Simulation summary

| Formula | Symmetry | experiment | Method | Average volume per atom [A^3/atom] |
|---|---|---|---|---|
| hcp praseodymium | No. 194 | volume = 34.51 Å³/atom (diffraction) | DFT-r2SCAN | 37.4 |